DFT results

Formula, Symmetry, Case, Method, Remark, Result, experiment
Hg₂Se₂Te₅Zn₅, P1, "Al(Hg) center (next to 4 Te), 1 in 4", r2SCAN+SOC, -, calculated width of the largest electronic gap close to EF 0.696 eV; calculated ε(lowest unoccupied) − ε(highest occupied) 0.000 eV, -
AsBiNiO₅, P1̄, -, DFT-r2SCAN, -, calculated width of the largest electronic gap close to EF 2.497 eV; calculated ε(lowest unoccupied) − ε(highest occupied) 2.497 eV, -
H₆CdI₂C₂N₂O₂, P1̄, "Ge(C) center, 1 in 4", DD-r2SCANH, -, calculated width of the largest electronic gap close to EF 5.512 eV; calculated ε(lowest unoccupied) − ε(highest occupied) 5.512 eV, -
Pb₄Se₃Te, I4/mmm, "Hᵢ× center, 40-atom cell", DFT-r2SCAN, -, calculated width of the largest electronic gap close to EF 0.445 eV; calculated ε(lowest unoccupied) − ε(highest occupied) 0.000 eV, -
delafossite copper indium oxide, R3̄m, "Ru(Cu) center, 1 in 7", DFT-HSE06, -, calculated width of the largest electronic gap close to EF 0.609 eV; calculated ε(lowest unoccupied) − ε(highest occupied) 0.609 eV; net spin magnetic moment per cell 3 μB; highest spin moment of any atom 1.750 μB, -
CdMgS₆Zn₄, R3, "Vac(S)× center (next to 1 Cd, 1 Mg and 2 Zn), 48-atom cell", DFT-HSE06, -, calculated width of the largest electronic gap close to EF 3.051 eV; calculated ε(lowest unoccupied) − ε(highest occupied) 3.051 eV, -
BiCl₆MgRb, P312, -, DFT-HSE06, -, calculated width of the largest electronic gap close to EF 4.996 eV; calculated ε(lowest unoccupied) − ε(highest occupied) 4.996 eV, -
Sr2PbO4-type cadmium stannate, -, -, r2SCAN+D3(BJ), -, calculated width of the largest electronic gap close to EF 1.131 eV; calculated ε(lowest unoccupied) − ε(highest occupied) 1.131 eV, -
chalcopyrite CuGaSe2, I-42d, "Ta substituting for Ga, 1 in 10", DD-r2SCANH, doubtful, calculated width of the largest electronic gap close to EF 0.732 eV, undoped CuGaSe2 (I-42d): band gap 1.63 eV
Al₅As₅InP, P3m1, -, DFT-HSE06, -, calculated width of the largest electronic gap close to EF 1.746 eV; calculated ε(lowest unoccupied) − ε(highest occupied) 1.746 eV, -
silver zinc tin sulfide, I4̄2m, "Pb(Ag) center, 1 in 8", DFT-HSE06, -, calculated width of the largest electronic gap close to EF 1.289 eV; calculated ε(lowest unoccupied) − ε(highest occupied) 0.000 eV, -
Cd2Hg2STe3, Cm, "As substituting for Te (site 1 of 3), 8.33% As", DFT-HSE06, -, calculated width of the largest electronic gap close to EF 0.218 eV; calculated ε(lowest unoccupied) − ε(highest occupied) 0.000 eV, -
F₆Fr₃Ir, Fm3̄m, "Vac(F)× center, 30-atom cell", DFT-r2SCAN, -, calculated width of the largest electronic gap close to EF 0.952 eV; calculated ε(lowest unoccupied) − ε(highest occupied) 0.937 eV, -
Cd₃HgS₆Zn₂, P3m1, -, r2SCAN+rVV10, -, calculated width of the largest electronic gap close to EF 1.186 eV; calculated ε(lowest unoccupied) − ε(highest occupied) 1.186 eV, -
MgCd4S5, Cm, -, DD-r2SCANH, -, calculated width of the largest electronic gap close to EF 2.825 eV; calculated ε(lowest unoccupied) − ε(highest occupied) 2.825 eV, -
aluminum antimonide, -, "As(Al) center, 1 in 27", mBJ, -, calculated width of the largest electronic gap close to EF 0.718 eV; calculated ε(lowest unoccupied) − ε(highest occupied) 0.718 eV, undoped AlSb (F-43m): band gap 1.6 eV
BiFS, -, "O(S) center in a sheet, 8.33% O", DFT-HSE06, -, calculated width of the largest electronic gap close to EF 2.760 eV; calculated ε(lowest unoccupied) − ε(highest occupied) 2.760 eV, -
kyanite (Al₂O₅Si), -, "In(Al) center (site 2 of 4), 1 in 8", evGW0@r2SCAN, -, calculated width of the largest electronic gap close to EF 8.129 eV; calculated ε(lowest unoccupied) − ε(highest occupied) 8.129 eV, "undoped Al2O5Si (kyanite, P-1): band gap 9.4 eV (300 K, normal-incidence specular reflectance)"
hexagonal WSi2, P6222, -, r2SCANh, -, calculated width of the largest electronic gap close to EF 0.543 eV; calculated ε(lowest unoccupied) − ε(highest occupied) 0.543 eV, "WSi2 (hexagonal, P6222): band gap 0.4 eV (film, resistivity vs temperature)"
In₆O₁₂Re, R3̄, "Cuᵢ× center, 38-atom cell", HISS, doubtful, calculated width of the largest electronic gap close to EF 1.322 eV, -
Se₂SnZn, P6₃mc, "Vac(Se)× center (next to 3 Sn), 32-atom cell", HSE06+D3(BJ), -, calculated width of the largest electronic gap close to EF 1.255 eV; calculated ε(lowest unoccupied) − ε(highest occupied) 1.255 eV, -
berndtite (tin disulfide), P3̄m1, "Ta(Sn) center, 1 in 9", HSE06+D3(BJ), doubtful, calculated width of the largest electronic gap close to EF 1.151 eV; net spin magnetic moment per cell 1 μB, "undoped SnS2 (hexagonal, P-3m1): band gap 2.3 eV"
BaMgO₂, P4/nmm, "S(O) center (6-fold site), 1 in 16", DFT-HSE06, -, calculated width of the largest electronic gap close to EF 4.016 eV; calculated ε(lowest unoccupied) − ε(highest occupied) 4.016 eV, -
lanarkite-type dilead molybdate, -, "W(Mo) center, 25% W", MS1, -, calculated width of the largest electronic gap close to EF 3.263 eV; calculated ε(lowest unoccupied) − ε(highest occupied) 3.263 eV, "undoped Pb2MoO5 (C2/m): band gap 4.25 eV (single crystal, optical absorption edge)"
LiScPdGe, F-43m, "Lu substituting for Sc, 12.5% Lu", DFT-HSE06, -, calculated width of the largest electronic gap close to EF 0.761 eV; calculated ε(lowest unoccupied) − ε(highest occupied) 0.761 eV, -
chalcopyrite cadmium tin phosphide, I4̄2d, -, MS1, -, calculated width of the largest electronic gap close to EF 0.792 eV; calculated ε(lowest unoccupied) − ε(highest occupied) 0.792 eV, band gap 1.17 eV
Hf₂S₈SnTi, P3m1, -, HSE06+D3(BJ), -, calculated width of the largest electronic gap close to EF 1.282 eV; calculated ε(lowest unoccupied) − ε(highest occupied) 1.282 eV, -
Ga2Al5N7, C2/m, "O substituting for N (next to 5 Al and 1 Ga), 14.3% O", mBJ, -, calculated width of the largest electronic gap close to EF 3.388 eV; calculated ε(lowest unoccupied) − ε(highest occupied) 0.000 eV, -
NaBGeO4, I-4, "Pb substituting for Na, 1 in 8", DFT-HSE06, -, calculated width of the largest electronic gap close to EF 5.253 eV; calculated ε(lowest unoccupied) − ε(highest occupied) 0.000 eV, -
CrIn₂O₆Sc, R3, "Sn(In) center (site 2 of 2), 1 in 8", HLE16, -, calculated width of the largest electronic gap close to EF 1.489 eV; calculated ε(lowest unoccupied) − ε(highest occupied) 0.151 eV, -
PbSnS2, R3m, "Sb substituting for S (6-fold site), 1 in 14", DFT-HSE06, -, calculated width of the largest electronic gap close to EF 0.412 eV; calculated ε(lowest unoccupied) − ε(highest occupied) 0.000 eV, undoped PbSnS2 (Pnma): optical gap 1.05 eV
stannite-type Cu₂HgSe₄Sn, -, "Au(Cu) center, 1 in 8", DFT-HSE06, -, calculated width of the largest electronic gap close to EF 0.244 eV; calculated ε(lowest unoccupied) − ε(highest occupied) 0.244 eV, "undoped Cu2HgSe4Sn (tetragonal, I-42m): band gap 0.17 eV"